Calculated properties

Within r2SCAN0, Sc$_{5}$Ge$_{3}$ (P6$_{3}$/mcm) is found to have an a-axis length of 7.916 Å and a c of 5.889 Å. Measurements on Sc5Ge3 (P63/mcm) find a = 7.94, c = 5.88 Å (hexagonal). Tl$_{3}$AsS$_{4}$ (Pnma) was studied in PBEsol, where its a-axis length equals 8.833 Å and its cell parameter along the b axis equals 10.671 Å. As measured, Tl3AsS4 (Pnma) has a = 8.894, b = 10.855, c = 9.079 Å (diffraction, on the paper's own axes). Within AM05, CsCeCdSe3 (Cmcm) is found to have an a-axis length of 4.379 Å, a cell parameter along the b axis of 16.125 Å and a c of 11.315 Å. In experiments on it, a = 4.388, b = 15.758, c = 11.424 Å (153 K, diffraction, on the paper's own axes). Cu$_{3}$Ba$_{2}$NaS$_{5}$ (C2/m) was studied in optB88-vdW, where its a-axis length equals 16.538 Å, its cell parameter along the b axis equals 5.563 Å, its c equals 10.370 Å and its crystallographic angle β equals 98.50 degrees. Within MS2, SrCd2Sb2 (P-3m1) is found to have an a-axis length of 4.713 Å and a c of 7.822 Å. When SrCd2Sb2 (P-3m1) is measured, a = 4.709, c = 7.822 Å (diffraction). vulcanite CuTe (Pmmn) was studied in PBE0, where its a-axis length equals 3.121 Å, its cell parameter along the b axis equals 4.096 Å and its c equals 7.606 Å. In the lab, CuTe (Pmmn) shows a = 3.15 Å (powder X-ray diffraction, on the paper's own axes). CaSiN$_{2}$ (Pbca) was studied in LAK, where its a-axis length equals 5.146 Å, its cell parameter along the b axis equals 10.237 Å and its c equals 14.794 Å. In the lab, CaSiN2 (Pbca) shows a = 5.123, b = 10.207, c = 14.823 Å (150 K, X-ray diffraction, on the paper's own axes). PbO (P4/nmm) was studied in PBEsol, where its a-axis length equals 3.987 Å and its c equals 5.088 Å. Measurements on it find a = 3.976, c = 5.025 Å (tetragonal). Within PBE, weissbergite (TlSbS$_{2}$) is found to have an a-axis length of 6.345 Å, a cell parameter along the b axis of 6.995 Å, a c of 11.969 Å, a unit-cell parameter α of 104.76 degrees, a crystallographic angle β of 96.66 degrees and an interaxial angle gamma of 109.46 degrees. As measured, it has a = 6.123, b = 6.293, c = 11.838 Å (on the paper's own axes). Within optB88-vdW, CaB$_{6}$ (Pm-3m) is found to have an a-axis length of 4.136 Å. As measured, it has a = 4.138 Å (CaB6 type). Within r2SCAN+D3, β-AgI is found to have an a-axis length of 4.611 Å and a c of 7.550 Å. When it is measured, a = 4.58, c = 7.49 Å (wurtzite, 93 K). Within PBEsol, La3Ni (Pnma) is found to have an a-axis length of 7.015 Å, a cell parameter along the b axis of 9.993 Å and a c of 6.455 Å. Ir was studied in OFR2, where its a-axis length equals 3.834 Å. Experiment gives it a = 3.84 Å (fcc, 298 K). Within r²SCAN, Cs3Cu2I5 (Pnma) is found to have an a-axis length of 10.297 Å, a cell parameter along the b axis of 11.751 Å and a c of 14.427 Å. Experimentally, it has a = 10.147, b = 11.675, c = 14.386 Å (diffraction, on the paper's own axes). InCdCsTe$_{3}$ (C2/c) was studied in HSE06 (remark: it relaxed far from the starting structure), where its a-axis length equals 13.494 Å, its cell parameter along the b axis equals 13.445 Å, its c equals 22.920 Å and its crystallographic angle β equals 98.75 degrees. Within PBEsol, ThOSe (P4/nmm) is found to have an a-axis length of 3.996 Å and a c of 6.988 Å. Measurements on it find a = 4.038, c = 7.03 Å (PbFCl type). Within revPBE, Al$_{14}$Ca$_{12}$O$_{33}$ (I-4) is found to have an a-axis length of 12.204 Å and a c of 12.098 Å. Nb$_{2}$K$_{3}$AsSe$_{11}$ (Cc) was studied in revPBE+D3, where its a-axis length equals 14.711 Å, its cell parameter along the b axis equals 12.583 Å, its c equals 9.760 Å and its crystallographic angle β equals 100.23 degrees. sodium beta-alumina (Al$_{11}$NaO$_{17}$) was studied in MS2, where its a-axis length equals 5.591 Å and its c equals 22.550 Å. Experiment gives it a = 5.59, c = 22.53 Å (beta alumina, nominal formula, Na-rich in practice). Within HSE06+D3, green phase CuGd$_{2}$BaO$_{5}$ is found to have an a-axis length of 12.164 Å, a cell parameter along the b axis of 5.658 Å and a c of 7.138 Å. Experiment gives it a = 12.321, b = 5.724, c = 7.226 Å (diffraction, on the paper's own axes). Within r2SCAN+U, PdCrO2 (R-3m) is found to have an a-axis length of 2.929 Å and a c of 18.145 Å. Experiment gives it a = 2.923, c = 18.093 Å (delafossite, 300 K, hexagonal setting, synchrotron X-ray powder diffraction). NaBrO3 (sodium bromate) (P2_13, cubic) was studied in PBE0, where its a-axis length equals 6.737 Å. In experiments on NaBrO3 (P213), a = 6.69 Å (NaClO3 type). Within vdW-DF2, SmNaP$_{2}$S$_{6}$ (P2$_{1}$/c) is found to have an a-axis length of 11.985 Å, a cell parameter along the b axis of 7.460 Å, a c of 11.367 Å and a crystallographic angle β of 110.34 degrees. Within revPBE, Na2CdGe2S6 (Cc) (remark: it relaxed far from the starting structure) is found to have an a-axis length of 8.166 Å, a cell parameter along the b axis of 12.890 Å, a c of 12.177 Å and a crystallographic angle β of 100.71 degrees.